B7N2P4As (R3m); PET-OMat-S (machine-learned potential); single-crystal elastic constant C44: 136.2 GPa; Poisson's ratio from the Hill-averaged bulk and shear moduli: 0.216; empirical Vickers hardness estimate: 17.98 GPa; longitudinal wave speed c_L in a polycrystal: 9.776 km s⁻¹; transverse elastic wave velocity in the polycrystal: 5.886 km s⁻¹; Debye temperature Θ_D from the average sound velocity: 886.7 K
CaY2P (R-3m); MACE-MPA-0 (machine-learned potential); single-crystal elastic constant C44: 5.01 GPa; Poisson's ratio from the Hill-averaged bulk and shear moduli: 0.349; longitudinal wave speed c_L in a polycrystal: 3.934 km s⁻¹; transverse elastic wave velocity in the polycrystal: 1.893 km s⁻¹; Debye temperature Θ_D from the average sound velocity: 201.1 K
V4CN (P-3m1); SevenNet-l3i5 (machine-learned potential); single-crystal elastic constant C44: 55.64 GPa; Poisson's ratio from the Hill-averaged bulk and shear moduli: 0.360; longitudinal wave speed c_L in a polycrystal: 7.096 km s⁻¹; transverse elastic wave velocity in the polycrystal: 3.318 km s⁻¹; Debye temperature Θ_D from the average sound velocity: 504.1 K
Ta2MoNi (P4/mmm); MACE-MPA-0 (machine-learned potential); single-crystal elastic constant C44: 48.48 GPa; Poisson's ratio from the Hill-averaged bulk and shear moduli: 0.345; longitudinal wave speed c_L in a polycrystal: 4.445 km s⁻¹; transverse elastic wave velocity in the polycrystal: 2.162 km s⁻¹; Debye temperature Θ_D from the average sound velocity: 288.6 K
RuPd2NiGe2 (P-4m2); SevenNet-l3i5 (machine-learned potential); single-crystal elastic constant C44: 24.36 GPa; Poisson's ratio from the Hill-averaged bulk and shear moduli: 0.411; longitudinal wave speed c_L in a polycrystal: 4.518 km s⁻¹; transverse elastic wave velocity in the polycrystal: 1.760 km s⁻¹; Debye temperature Θ_D from the average sound velocity: 242.3 K
ScPt2Sn (P63/mmc); PET-OMat-S (machine-learned potential); single-crystal elastic constant C44: 35.93 GPa; Poisson's ratio from the Hill-averaged bulk and shear moduli: 0.355; longitudinal wave speed c_L in a polycrystal: 4.060 km s⁻¹; transverse elastic wave velocity in the polycrystal: 1.927 km s⁻¹; Debye temperature Θ_D from the average sound velocity: 241.5 K
rutile stannic oxide; PET-OMAD-S (machine-learned potential); single-crystal elastic constant C44: 87.47 GPa; Poisson's ratio from the Hill-averaged bulk and shear moduli: 0.380; longitudinal wave speed c_L in a polycrystal: 5.993 km s⁻¹; transverse elastic wave velocity in the polycrystal: 2.641 km s⁻¹; Debye temperature Θ_D from the average sound velocity: 385.7 K [measured: C44 = 103.1 GPa (cassiterite (rutile structure), 298 K), Poisson's ratio = 0.29 (298 K), longitudinal speed of sound = 7.062 km/s (rutile, 298 K, Hill average from single-crystal constants, ultrasonic pulse), transverse speed of sound = 3.818 km/s (rutile, 298 K, Hill average from single-crystal constants, ultrasonic pulse), Debye temperature = 555 K (single crystal, from elastic constants, from ultrasonic elastic constants)]
Zr2AgZn6 (P6/mmm); PET-OMAD-S (machine-learned potential); single-crystal elastic constant C44: 40.89 GPa; Poisson's ratio from the Hill-averaged bulk and shear moduli: 0.321; longitudinal wave speed c_L in a polycrystal: 4.314 km s⁻¹; transverse elastic wave velocity in the polycrystal: 2.213 km s⁻¹; Debye temperature Θ_D from the average sound velocity: 293.0 K